Simulation summary

compound, symmetry, case, experiment, theory, remark, result
H1 Se2 Ta1, #160, -, -, SOGGA11-X, -, calculated Eg 3.9 eV
O2 Si1, #182, "[11-20], [1-100] shear strain component = +1.12%", unstrained O2 Si1 (phase not stated): band gap = 9.0 eV (indirect), TPSSh, -, calculated Eg 6.8 eV
Ga5 In1 Sb6, #146, (0001) plane strained biaxially by -2%, -, PET-OMAD-S (machine-learned potential), -, V/N 29 Å^3/atom
Al1 S1 Se3 W1, #38, -, -, HSE, "doubtful: the cells may differ in a second way, such as a distortion that only some of them made, so their differences needn't come from the stated change", density of states N(E) averaged over approximately EF ± 0.4 eV 0.221 states/eV per atom
C2 Nb1 Si1, #141, -, -, PET-OMat-S (machine-learned potential), -, softest optical mode frequency at q = 0 (negative if unstable) -247.4 cm-1
C3 Lu2 N6, #12, -, -, HSE, -, calculated minimum direct energy gap 3.888 eV
Ag1 F5 K1 O1 Rb1 Ti1, #44, -, -, GGA-PBEsol, without LO-TO splitting, highest Γ-point phonon frequency 863 cm-1
Bi4 Cd1 Ga4 Se1, #160, -, -, MACE-MPA-0 (machine-learned potential), -, compression modulus 42 GPa
Na3 S1 Se3 Ta1, #160, -, -, GGA-PBEsol, -, VRH shear modulus G 3.33 GPa; Hill-averaged Young's modulus 8.75 GPa; elastic tensor component C11 11.80 GPa; elastic tensor component C12 4.36 GPa; elastic tensor component C13 7.09 GPa; elastic tensor component C33 10.82 GPa
Co1 Sb1 Sn1, #216, -, -, GGA-PBEsol, -, compression modulus 108 GPa
In1 S1, #58, (100) plane strained biaxially by -0.5%, "unstrained In1 S1 (Pnnm): band gap = 1.9 eV (single crystal, 300 K, optical measurements)", RS-DDH, -, calculated Eg 2.2 eV
Ag1 Al1 Te2, #115, -, Ag1 Al1 Te2 (I-42d): volume = 29.31 Å³/atom (diffraction), PET-OMat-S (machine-learned potential), -, V/N 31 Å^3/atom
half-Heusler YNiSb, -, -, -, PBEsol+DMFT, -, highest long-lived on-site d-electron moment in the paramagnetic (PM) phase 0.000 μ_B; instantaneous d-shell moment (maximum over sites) 0.948 μ_B
MgCd5S4Se2, Cm, -, -, r²SCAN, -, calculated Eg 1.7 eV
Pd2 Ti3 W1, #65, -, -, GGA-PBEsol, without LO-TO splitting, highest Γ-point phonon frequency 261 cm-1
ordered YSc0.5In0.5N2, #65, (001) plane strained biaxially by -1.2%, -, r²SCAN, doubtful, static dielectric constant 78
Al5P3Sb2, R3m, "-4.5% biaxial strain in the (10-10) plane, other dimensions held", -, HLE17, -, calculated minimum direct energy gap 0.760 eV
Rb2MgZn2Se4, C2/m, -, -, HSE, -, calculated Eg 3.0 eV
ScNbO4, Pnc2, on the lattice of AlNbO4, "unstrained ScNbO4 (monoclinic wolframite-type, P2/c): band gap = 4.8 eV (powder, UV-vis diffuse reflectance)", HSE, -, calculated Eg 4.7 eV
B2 Cu1 Ti2, #127, -, -, TPSS, -, density of states N(E) averaged over approximately EF ± 0.2 eV 0.539 states/eV per atom
In1 Ni3 Sn2, #191, (0001) plane strained biaxially by -3%, -, GGA-PBEsol, -, density of states N(E) averaged over approximately EF ± 0.2 eV 0.387 states/eV per atom; E_strain 27.89 meV/atom; ⟨σ∥⟩ (tension positive) -9.444 GPa
ordered AlP0.2As0.2Sb0.6, #44, P = 3 GPa, -, GGA-PBEsol, -, softest optical mode frequency at q = 0 (negative if unstable) 45.72 cm-1
Al1 As4 B1 In2, #38, (001) plane strained biaxially by +2.25%, -, r²SCAN, -, softest optical mode frequency at q = 0 (negative if unstable) 50.77 cm-1
ZnCdS2, Pmc21, -, -, r²SCAN+D3(BJ)-ATM, -, V/N 22 Å^3/atom
Ca2 Pd1 Zn3, #166, -, -, HSE, -, V/N 20 Å^3/atom
CaAlLaAg, P4mm, -, -, r²SCAN+SOC, -, formation energy -0.3 eV/atom
ordered Cd0.25Mg0.75S, #25, -, -, HSE, -, calculated minimum direct energy gap 3.662 eV
Mg1 Ru1 Sc1, #189, -, -, r²SCAN+rVV10, doubtful, density of states N(E) averaged over approximately EF ± 0.2 eV 0.487 states/eV per atom
C1 S1 Se1 Ta2, #8, -, -, HSE06+D3(BJ), -, density of states N(E) averaged over approximately EF ± 0.4 eV 0.170 states/eV per atom
Au1 Ge1 In2 Sr1, #107, uniaxial strain ε = -0.5% along [110], -, PET-OMat-S (machine-learned potential), -, V/N 25 Å^3/atom
Bi1 Sb1 Zr2, #160, -, -, r²SCAN-L, -, density of states N(E) averaged over approximately EF ± 0.2 eV 0.330 states/eV per atom; avg. Fermi velocity vF 2.734 10⁵ m/s
N2 Ti1 W1, #141, -, -, r²SCAN, -, formation energy -0.9 eV/atom